[DFT-r2SCAN] Hf4Os5Ta(001) slab (P4/mmm): E_surf = 2.9 J/m²
[r2SCAN+rVV10, without spin-orbit coupling, over all directions] AgNd2RbS4 (Cmcm): electron effective mass m* = 0.76 m_0
[DFT-r2SCAN] Ca2Sn (Pnma): mass per unit volume = 3.45 g/cc, energy above the lowest-energy combination of other phases = -64 meV atom⁻¹, E_coh = 3.23 eV per atom [experimental value: density = 3.47 g/cm³ (single crystal, 273 K)]
[DFT-r2SCAN] Pd8Al21 (I41/a): bulk modulus B = 126 GPa
[DFT-r2SCAN] Mg2N3V (Cmc21): mass per unit volume = 3.27 g/cc, energy above the lowest-energy combination of other phases = -113 meV atom⁻¹, E_coh = 4.90 eV per atom
[DFT-r2SCAN] Ge3Pd5Sc2 (Cmc21): magnetic moment per atom = 0.0 μ_B/atom
[DFT-r2SCAN] Hf3O8Ti (P-1): surface V_O formation energy = 4.65 eV
[DFT-r2SCAN] Ag5Li2Mg2(101) slab (P-1): WF = 3.5 eV
[r2SCAN+rVV10] BiGeTe3 (P-31m): mass per unit volume = 6.48 g/cc, energy above the lowest-energy combination of other phases = -28 meV atom⁻¹, E_coh = 3.01 eV per atom
[revTPSS] BaCu3Si2 (Cmcm): mass per unit volume = 6.40 g/cc, DOS(EF) = 0.35 per eV per atom
[r2SCAN+rVV10] tetragonal In2S3, spin-unpolarized: mass per unit volume = 4.56 g/cc, E_coh = 3.66 eV per atom [experimental value: In2S3 (I41/amd): density = 4.63 g/cm³, cohesive energy = 3.45 eV per atom (heats of formation)]
[DFT-r2SCAN] t-LaO4V, Vac_O^{0}: vacancy-induced change in total magnetic moment = 0.00 μ_B
[DFT-r2SCAN] FeLa2O5(10-2) slab (P21/c): ionisation energy = 5.2 eV
[r2SCAN+rVV10] Te2Ti3 (I4/mmm): mass per unit volume = 6.01 g/cc, energy above the lowest-energy combination of other phases = 76 meV atom⁻¹, E_coh = 4.59 eV per atom, DOS(EF) = 0.68 per eV per atom
[DFT-r2SCAN] Ni3Pd (I4/mmm): maximum local magnetic moment = 0.88 μ_B, volume magnetization μ0M = 0.67 T, absolute DOS spin polarization at EF = 78 %, ferromagnetic stabilization energy relative to the lowest competing magnetic order = 85 meV per magnetic atom [experimental value: Ni0.75Pd0.25 (alloy, Fm-3m): saturation moment per atom = 0.59 μB]
[r2SCAN+rVV10] PbBiO2Cl (Cmcm): magnetic moment per atom = 0.0 μ_B/atom
[DFT-r2SCAN] GdPb (P4/mmm): maximum local magnetic moment = 7.52 μ_B, volume magnetization μ0M = 0.00 T, absolute DOS spin polarization at EF = 0.00 %, ferromagnetic stabilization energy relative to the lowest competing magnetic order = -17 meV per magnetic atom
[r2SCAN+rVV10] As3In4Se (I-42m): enthalpy of formation = -0.3 eV per atom
[DFT-r2SCAN] CoGaLu(101) slab (Pnma) (remark: on (101), with the saddle 0.36 eV below the gas): dissociative adsorption barrier of gas-phase NH3 (r2SCAN) = 0.00 eV
[DFT-r2SCAN] HfPd6Sn (P4/mmm), Zn_i: Eb of one added Zn atom = -2.46 eV, single-Zn insertion potential = -1.23 V, change in cell volume induced by one extra zinc atom = 22.8 Å^3, change in total magnetic moment of the cell on adding one Zn atom = 0.00 μ_B
[DFT-r2SCAN] double perovskite La2NaO6Ru: modulus of elasticity in shear = 55 GPa, Young's modulus = 143 GPa
[rev-vdW-DF2] NaTe6Zr3 (P-3m1): mass per unit volume = 6.06 g/cc, energy above the lowest-energy combination of other phases = -2 meV atom⁻¹, DOS(EF) = 0.38 per eV per atom
[r2SCAN+rVV10] Sn5Te7(10-2) slab (C2/m): E_surf = 0.3 J/m²
[DFT-r2SCAN] Al3BC3(10-10) slab (P63/mmc): E_surf = 1.7 J/m²
[DFT-r2SCAN] Se4SnZr (P2/m): enthalpy of formation = -0.9 eV per atom
[DFT-r2SCAN] Zr3C2H (P-3m1): mass per unit volume = 6.37 g/cc, energy above the lowest-energy combination of other phases = 79 meV atom⁻¹, E_coh = 6.61 eV per atom, DOS(EF) = 0.38 per eV per atom
[DFT-PBEsol] Sn4P3 (R-3m): bulk modulus B = 60 GPa
[DFT-r2SCAN] Se6Y5 (C2/m): particle elongation (Gibbs–Wulff construction) = 1, ECS flatness = 1.01, area fraction of the dominant facet family in the Wulff shape = 66 %, Wulff-shape surface energy Σγ_hkl A_hkl/ΣA_hkl = 0.544 J/m², formation energy of a 5 nm nanoparticle = -2.015 eV per atom, Wulff shape sphericity Ψ = 0.81
[DFT-r2SCAN] BaKNi4P4(001) slab (P4/mmm), slab: large: E_ads(C) from r2SCAN = 3.18 eV, E_ads(O) from r2SCAN = -0.94 eV, E_ads(C) − E_ads(O) (r2SCAN) = 4.12 eV
[DFT-PBEsol] C54 Ge2Ti (Fddd): magnetic moment per atom = 0.0 μ_B/atom
[DFT-PBEsol] D8m Cr5Si3: volume = 11 Å3/atom [experimental value: volume = 12.18 Å³/atom (diffraction)]
[DFT-r2SCAN] Co5Ga4Mn (C2/m), elements: metals: formation energy of the most stable exchange antisite pair = 0.20 eV